PBEsol run on MnP-type NiSi (Pnma) finished: lattice parameter a = 5.113 Å, b-axis lattice constant = 3.355 Å, lattice parameter c = 5.503 Å, mass density = 6.106 g/cm3, average nearest-neighbor distance = 2.263 Å, smallest interatomic separation = 2.263 Å [experiment: a = 5.182, b = 3.334, c = 5.619 Å (powder X-ray diffraction, on the paper's own axes), density 5.86 g/cm³ (B31 (MnP type))]
PBE run on bcc niobium, neutral V_Nb defect, 32-atom cell, from the pure elements finished: E_f = 2.60 eV [experiment: Nb (Im-3m): vacancy formation energy 2.65 eV (by positron annihilation)]
PBEsol run on NiCoS2 (P-3m1), (10-10) surface, 8.7 Å film finished: γ_surf = 0.68 J/m2
PBE+D3(BJ) run on BiF5 (I4/m, No. 87), Ir substituting for Bi, 1-in-4 replacement (remark: doubtful: the moment doesn't fit the electron count, so bands are partly filled on this k-mesh) finished: total magnetic moment per cell = 2.657 μB, largest atomic spin magnetic moment = 1.401 μB
PBEsol run on tetragonal potassium bifluoride, (100) face, 14.0 Å film finished: ionization potential (IP) = 8.30 eV
LDA run on VRu2IrO8 (Pm) finished: mass density = 7.966 g/cm3, average nearest-neighbor distance = 1.902 Å, lattice parameter a = 4.437 Å, b-axis lattice constant = 3.031 Å, lattice parameter c = 8.886 Å, lattice angle β of the conventional cell = 90.16 deg
LAK run on FeWCoNi (Cmme) (remark: doubtful: it includes the strain energy of another functional's geometry) finished: heat of formation = 0.29 eV/atom
PBEsol run on Mg2ZnO3 (P-3m1) finished: volume = 9.5 Å³/atom
LDA run on cobalt(II) iodide (CoI2) (P-3m1), 2D sheet, 1 layer (remark: doubtful: it includes the strain energy of another functional's geometry) finished: heat of formation = -0.30 eV/atom
r2SCAN run on Co2CuAl (C2/c), (001) surface, 4.1 Å film (remark: doubtful: it includes the strain energy of another functional's geometry) finished: γ_surf = 1.63 J/m2
PBEsol run on zirconium nitride (ZrN) (P6_3/mmc), (10-10) face, 11.0 Å film finished: density of states N(E) averaged over approximately E_F ± 0.2 eV = 0.410 states/eV per atom
PBEsol run on ZrCuSi2 (P4/nmm) (remark: doubtful) finished: density of states N(E) averaged over approximately E_F ± 0.4 eV = 0.351 states/eV per atom
PBEsol run on SnBiSbTe4, neutral Bi-on-Sb antisite in a sheet, 28-atom cell finished: calculated maximum bandgap in the neighbourhood of the Fermi energy = 0.651 eV, calculated energy gap between occupied and unoccupied states = 0.651 eV
HSE06@PBE run on InGaN2 (Pmn2_1), (100) face, 10.2 Å film finished: conduction band minimum below the vacuum level = 4.57 eV
PBEsol run on A-gadolinium oxide, (0001) face, 17.5 Å film finished: ionization potential (IP) = 5.85 eV
LDA run on Ga2AlAs3 (Imm2), (100) face, 8.0 Å film finished: calculated bandgap energy = 1.03 eV
PET-OMAD-S+D3(BJ) (machine-learned potential) run on CdZnSe2 (Cm) finished: heat of formation = -0.52 eV/atom
HSE06@PBE run on silicon carbide (SiC) (Cm) finished: calculated bandgap energy = 3.04 eV [experiment: SiC (6H, P63mc): band gap 3.0 eV (300 K)]
r2SCAN run on MnFe6 (C2/m), (001) face, 11.3 Å film finished: density of states N(E) averaged over approximately E_F ± 0.2 eV = 0.781 states/eV per atom, spin polarization around the Fermi energy = -63.73 %, largest atomic spin magnetic moment = 3.201 μB
PBE run on cadmium oxide (CdO) (Fm-3m) finished: volume = 13.7 Å³/atom [experiment: volume 12.95 Å³/atom (diffraction)]
SevenNet-0 (machine-learned potential) run on TiPtGe (R3m), neutral V_Ti defect, under -0.5% of biaxial strain in the (111) plane, 24-atom cell, from the pure elements finished: E_f = 2.06 eV
PBE run on yttrium antimonide (YSb), slab cut parallel to the (001) plane, about 9 Å thick finished: density of states N(E) averaged over approximately E_F ± 0.2 eV = 0.133 states/eV per atom
rev-vdW-DF2 run on Cd5S2Se2Te (Imm2) (remark: doubtful: it includes the strain energy of another functional's geometry) finished: heat of formation = -0.58 eV/atom
MACE-MPA-0 (machine-learned potential) run on GaAl3N2As2 (R3m), neutral Al_Ga defect, 32-atom cell, from the pure elements finished: E_f = -0.79 eV